First-principles data

tetragonal ordered PbS0.5Se0.5(110) (#123), 12.0 Å thick by PBEsol -> E_vac − E_CBM 3.45 eV
Hf3ZrSeS7, sheet by GLLB-SC (remark: doubtful) -> electron effective mass 0.49 m₀
tetragonal PTO, Bi atom occupying a Ti lattice site (Bi_Ti), sublattice concentration 1/6 by PET-OMat-S+D3(BJ) (machine-learned potential) -> energy of substitution 7.02 eV
trigonal zirconium ditelluride (ZrTe2) (#164) by LDA (remark: doubtful: it includes the strain energy of another functional's geometry) -> formation enthalpy -0.94 eV per atom; vs experiment: formation enthalpy = -294.1 kJ/mol, or -1.016 eV/atom (powder, 298.15 K, fluorine combustion calorimetry)
tetragonal yttrium oxychloride (YOCl) (#129), (101) facet, 6.6 Å thick by LDA -> average nearest-neighbor distance ⟨dNN⟩ 2.319 angstrom, extent of the slab's atomic coordinates along the surface normal 7.017 angstrom, shortest interatomic contact 2.133 angstrom
rhombohedral ordered Sc0.5In0.5N (#166), Ti atom occupying a Sc lattice site (Ti_Sc), sublattice concentration 1/7 by PBEsol (remark: doubtful: the moment doesn't fit the electron count, so bands are partly filled on this k-mesh) -> calculated widest band gap in the vicinity of the Fermi level 1.488 eV, calculated E_LUMO − E_HOMO 0.000 eV
trigonal ordered CdS0.5Se0.5 (#156), neutral Cd self-interstitial (Cd_i), relative to the pure elements, supercell of 36 atoms by PBEsol -> defect formation energy 1.81 eV
hexagonal Ga3PAs2(10-10) (#186), 10.2 Å thick by PBE+D3 (remark: doubtful: it includes the strain energy of another functional's geometry) -> surface energy per unit area 0.72 J/m²
trigonal gallium(III) arsenide (GaAs) (#156) by PBEsol -> lattice parameter a 4.011 angstrom, c-axis length 6.602 angstrom
hexagonal-diamond germanium(0001) (#194), 10.0 Å film with H-terminated surfaces by HSE06 -> calculated band gap Eg 0.76 eV
monoclinic ordered W0.5Mo0.5Te2 (#12), ultrathin sheet, 2L by LDA -> calculated Eg (direct) 1.012 eV
FeB-type HfSi (Pnma), (010) surface, 7.5 Å film by rev-vdW-DF2 -> work function Φ 3.82 eV
orthorhombic titania (TiO2) (#62), (010) facet, 5.7 Å thick by RPBE -> E_vac − E_CBM 4.24 eV; vs experiment: TiO2 (rutile, P42/mnm): electron affinity = 4 eV
monoclinic ordered Al1.5Ga0.5O3 (#8) by PBEsol -> excess enthalpy over a mechanical mixture of C2/m Al2O3 and C2/m Ga2O3 -3.293 meV/atom
cubic Li2AgSn(110) (#225), 9.2 Å thick by PBE -> work function Φ 3.56 eV
Ti2ZrSe4Te2 (C2/m) by r²SCAN+D3(BJ) -> V/N 25.0 Å³ per atom
MoSSe, N atom occupying a S lattice site (N_S) in a sheet, biaxial ε∥ = +1%, doping level 1 in 12 by HSE06 (remark: doubtful) -> E_vac − E_VBM 5.43 eV
triclinic In2Ga3Al2As7 (#1), Zn atom occupying a Ga lattice site (Zn_Ga) (site 3 of 3), sublattice concentration 1/6 by PBEsol -> lattice parameter a 4.059 angstrom, unit cell dimension b 7.088 angstrom, c-axis length 12.37 angstrom, mean dopant-site bond length (CN = 4) 2.438 angstrom, lattice volume change on a per-atom basis -0.468 %
InP (P4/nmm) by PBE (remark: doubtful) -> density of states within about 0.4 eV of the Fermi energy 0.297 states/eV per atom
monoclinic Cd6ZnHg3Se2Te8 (#5) by SevenNet-0 (machine-learned potential) -> V/N 34.5 Å³ per atom
In3PAs2 (P3m1) by HSE06 -> calculated band gap Eg 0.48 eV; vs experiment: In3PAs2 (alloy, F-43m): band gap = 0.7 eV (0 K, transmission edge and photoluminescence)
ZrSnSe4, ultrathin sheet by PBEsol -> lattice parameter a 3.714 angstrom, unit cell dimension b 6.686 angstrom, average nearest-neighbor distance ⟨dNN⟩ 2.685 angstrom, height difference Δz between the highest and lowest atoms 3.200 angstrom, mean interatomic distance between zirconium and its 6 nearest neighbouring atoms 2.688 angstrom
monoclinic zinc metasilicate (ZnSiO3) (#12) by PBE0@PBE -> calculated widest band gap in the vicinity of the Fermi level 5.880 eV, calculated E_LUMO − E_HOMO 5.880 eV
trigonal Al4TeSeS2 (#156), Zn atom occupying an Al lattice site (Zn_Al) (site 3 of 4), sublattice concentration 1/16 by r²SCAN+rVV10 -> energy of substitution 0.51 eV
orthorhombic CrVP2 (#44) by PBE -> lattice parameter a 3.075 angstrom, unit cell dimension b 3.142 angstrom, c-axis length 10.58 angstrom, mass density 5.358 g/cc, average nearest-neighbor distance ⟨dNN⟩ 2.352 angstrom, shortest interatomic contact 2.341 angstrom
hexagonal CoZn (#194) by PBE -> V/N 12.3 Å³ per atom
GaAlN2, (110) film, about 10 Å thick ({100} on the underlying cubic axes), with B for the outermost Al by PBEsol -> work function Φ 5.12 eV
rhombohedral PbCdTe2 (#166) by PBE (remark: doubtful) -> density of states within about 0.4 eV of the Fermi energy 0.149 states/eV per atom
CuInSe2 (R3m) by PBEsol -> V/N 24.0 Å³ per atom; vs experiment: CuInSe2 (I-42d): volume = 24.26 Å³/atom (diffraction)
orthorhombic Hg5S2Se2Te(100) (#44), 8.7 Å thick by PBE -> E_vac − E_VBM 5.10 eV
tetragonal Zr2Ir (#140) by PBEsol -> lattice parameter a 6.463 angstrom, c-axis length 5.657 angstrom, mass density 10.53 g/cc, average nearest-neighbor distance ⟨dNN⟩ 2.786 angstrom, shortest interatomic contact 2.786 angstrom; vs experiment: a = 6.51, c = 5.62 Å (C16)
hexagonal SbNbS4 (#187), Ti atom occupying a Nb lattice site (Ti_Nb), sublattice concentration 1/4 by PBE+D3(BJ) -> density of states within about 0.4 eV of the Fermi energy 0.532 states/eV per atom, spin polarization near EF 0.89 %, net spin magnetization integrated over the cell 1.607 μ_B, maximum local spin moment 0.275 μ_B